Computed values

Ni2HfGa (Fm-3m) | DFT-r2SCAN | volume 13.7 Å³ per atom; vs experiment: volume 13.81 Å³/atom (diffraction)